DFT results

formula, space group, case, method, remark, electron effective mass m* [mₑ], experiment
wurtzite ZnTe, -, +1.5% biaxial strain in the (11-20) plane, AM05, -, 0.08, unstrained ZnTe (F-43m): electron mass 0.13 m_e
C10H10O4Te2, "P-1, no. 2", -, r2SCAN+D4+SOC, -, 1.40, -
AgZnPS2O2, "C2, no. 5", -, WC, -, 0.31, -
MgMnTeO6, P312, at 8 GPa, GGA-PBEsol, not the ground state, 0.84, -
CaPb2Te3, "I4/mmm, no. 139", -, r²SCAN, -, 0.17, -
MgZn5O6, C222, -, GGA-PBEsol, "doubtful: the pseudopotential, basis or grid may have caused an error", 0.18, -
Ga2B4As3Sb3, "P3m1, no. 156", -, HSE, -, 0.19, -
Rb2PdH6, "Fm-3m, no. 225", -1% biaxial strain in the (001) plane, vdW-DF-C09, doubtful, 0.81, -